monoclinic AlPt2Co2 [C2/m, no. 12]
functional: MACE-MPA-0 (machine-learned potential)
volume per atom: 13.5 Å³/atom

tetragonal CdLiCs2F6 [I4/mmm, no. 139]
functional: r2SCAN
bulk modulus B_0: 41 GPa

orthorhombic HgLiCsTe2 [Cmme, no. 67]
functional: PBEsol
remark: doubtful
hole eff. mass (directional harmonic avg.): 1.094 m₀

trigonal InGaAg2O4 [P-3m1, no. 164]
functional: PBEsol0
computed minimum vertical band gap: 3.373 eV

TiRhCu [I4mm]
functional: r2SCAN
computed band gap E_g: 0.00 eV

tetragonal HgRbF [P4/nmm, no. 129]
functional: PBEsol
bulk modulus B_0: 19 GPa

SrAg4Sb2 [R-3m], +2% uniaxial strain along [11-20]
functional: HSE06
volume per atom: 24.0 Å³/atom
measured: unstrained SrAg4Sb2 (R-3m): volume 23.19 Å³/atom (295 K, diffraction)

K2NbRuO6 [Fm-3m]
functional: TM
volume per atom: 12.3 Å³/atom

AgGaSn [Fmmm]
functional: HSE06
DOS within ~0.2 eV of E_F: 0.336 states/eV per atom

TiNb3 [Immm]
functional: r2SCAN
DOS within ~0.2 eV of E_F: 1.449 states/eV per atom
⟨v_F⟩: 3.614 10⁵ m/s

tetragonal InCs4F5 [I4, no. 79]
functional: r2SCAN
remark: without LO-TO splitting
top zone-centre optical mode: 333 1/cm

monoclinic MgGeO3 [P2_1/m, no. 11], +3.6% biaxial strain in the (001) plane, other dimensions held
functional: LDA
remark: doubtful: the cell isn't fully relaxed
mean in-plane normal stress in the tension-positive convention: 9.750 GPa

scheelite WCaO4
functional: r2SCAN
volume per atom: 13.0 Å³/atom
measured: volume 13.03 Å³/atom (diffraction)

tetragonal Co2RuV [P4/mmm, no. 123]
functional: HSE12s
computed band gap E_g: 0.00 eV

rhombohedral ZnHg3SeTe3 [R3m, no. 160]
functional: rev-vdW-DF2
remark: doubtful: it includes the strain energy of another functional's geometry
ΔH_f: -0.15 eV atom⁻¹

rhombohedral Sn2NbS6 [R-3, no. 148]
functional: HSE06+D3(BJ)
DOS within ~0.2 eV of E_F: 0.199 states/eV per atom
shear modulus (VRH average): 27.85 GPa
Young's modulus E in the Hill approximation: 69.25 GPa
C11: 143.3 GPa
C12: 42.38 GPa
C13: 15.88 GPa

Na2Pb2S3 [C2/m]
functional: rVV10
remark: doubtful: it includes the strain energy of another functional's geometry
ΔH_f: -0.86 eV atom⁻¹

LiLa2AuO2Se2 [P-4m2]
functional: MGGAC
hole eff. mass (directional harmonic avg.): 0.656 m₀

cubic ThO2, at 9 GPa
functional: HSE06
computed minimum vertical band gap: 6.306 eV
measured: ThO2 (fluorite (cubic), Fm-3m) at ambient pressure: band gap 5.4 eV (single crystal, spectroscopic ellipsometry)

monoclinic Al6Cu3ScHf2 [C2/m, no. 12]
functional: PBEsol
volume per atom: 15.7 Å³/atom

trigonal ZrCu2As2 [P-3m1, no. 164]
functional: SOGGA11
DOS within ~0.2 eV of E_F: 0.160 states/eV per atom

trigonal Al2Mg2S2Se3 [P-3m1, no. 164]
functional: HSEsol
computed band gap E_g: 2.34 eV

Mg3Al [Fm-3m]
functional: revTPSS
computed band gap E_g: 0.00 eV

PtPdAgMg [Pmmm]
functional: r2SCAN
lowest zone-center optical phonon frequency (negative if imaginary): 102.5 1/cm
λ: 0.169
300 K electron mean free path: 26.00 nm

rhombohedral CdMgS2 [R3m, no. 160], -0.75% biaxial strain in the (0001) plane
functional: r2SCAN
strain energy: 1.010 meV atom⁻¹
mean in-plane normal stress in the tension-positive convention: -0.792 GPa

tetragonal TiHgCu2S4 [I-42m, no. 121]
functional: N12
ΔH_f: -0.52 eV atom⁻¹

trigonal Bi2Ni2LaBa [P-3m1, no. 164]
functional: TPSS
remark: doubtful: it includes the strain energy of another functional's geometry
ΔH_f: -0.51 eV atom⁻¹

tetragonal ZnMgGeS4 [I-4, no. 82], +2.4% uniaxial strain along [110], other dimensions held
functional: HSE06
computed minimum vertical band gap: 3.384 eV

Pd5In [P4/mmm], on the lattice of Au5In
functional: HSE06
computed band gap E_g: 0.00 eV

tetragonal BiCuPdO [P4/nmm, no. 129]
functional: MS-PBEl
DOS within ~0.2 eV of E_F: 0.524 states/eV per atom

cubic ZnCuHfMg [F-43m, no. 216]
functional: SevenNet-l3i5 (machine-learned potential)
remark: without LO-TO splitting
top zone-centre optical mode: 252 1/cm

rhombohedral PtCoGe2Si2 [R-3m, no. 166]
functional: PBEsol
bulk modulus B_0: 154 GPa